First-principles data

SnMgF4 (space group C2/c, no. 15) | hybrid DFT (HSE06) | computed E_g: 4.56 eV
PaTl3Br7 (space group Cm, no. 8) | hybrid DFT (HSE06) | computed E_g: 3.10 eV
CrV (space group Fd-3m, no. 227) | hybrid DFT (HSE06) | computed E_g: 0.00 eV
fresnoite-type VBa2Si2O8 | hybrid DFT (HSE06) | computed E_g: 4.13 eV
ZrSe2 (space group R-3m, no. 166) | hybrid DFT (HSE06) | computed E_g: 0.89 eV; vs measured: ZrSe2 (phase not stated): band gap = 1.2 eV (single crystal, 298 K, indirect, E perpendicular to c, optical transmission)
K2Be3SiAs4 (space group C222) | DFT (r2SCAN) | computed E_g: 1.23 eV
SrCu(OH)4·H2O (space group P2/c, no. 13) | hybrid DFT (HSE06) | computed E_g: 4.31 eV
Tl2ReCl4F2 (space group C2/m) | hybrid DFT (HSE06) | computed E_g: 2.70 eV
KLiS2O7 (space group P-1) | hybrid DFT (HSE06) | computed E_g: 7.76 eV
C9H9N5O (space group P-1, no. 2) | hybrid DFT (HSE06) | computed E_g: 2.47 eV
Ga3Cu4PdSr2 (space group P-4m2, no. 115) | DFT (r2SCAN) | computed E_g: 0.00 eV
Na2SnBr5 (space group Cmcm) | r²SCAN+rVV10 | computed E_g: 0.00 eV
Rh2AsO6 (space group P42/mnm) | DFT (r2SCAN) | computed E_g: 0.00 eV
LiCrVP2O10H2 (space group P1, no. 1) | hybrid DFT (HSE06) | computed E_g: 2.56 eV
SnLa3N2 (space group Pmmn, no. 59) | hybrid DFT (HSE06) | computed E_g: 0.00 eV
MoSe2Cl12 (space group Fdd2, no. 43) | r²SCAN+U+rVV10 | computed E_g: 1.21 eV
Sn2GeF6 (space group P-1, no. 2) | hybrid DFT (HSE06) | computed E_g: 4.34 eV
Au2TlKTe2 (space group P-3m1, no. 164) | r²SCAN+rVV10 | computed E_g: 0.00 eV
ReTaSi (space group P-62m, no. 189) | DFT (r2SCAN) | computed E_g: 0.00 eV; vs measured: ReTaSi (Ima2): band gap = 0 eV (a metal, no gap)
C7H8ClN3O4S2 (space group P2_1, no. 4) | r²SCAN+rVV10 | computed E_g: 3.49 eV
Sn2ScCsF8 (space group P-1, no. 2) | hybrid DFT (HSE06) | computed E_g: 4.07 eV
SrY2Pt9 (space group R-3m) | DFT (r2SCAN) | computed E_g: 0.00 eV
AcPbKO3 (space group P2_1/m, no. 11) | hybrid DFT (HSE06) | computed E_g: 3.13 eV
Ni2UO10P2 (space group C2/m, no. 12) | hybrid DFT (HSE06) | computed E_g: 3.34 eV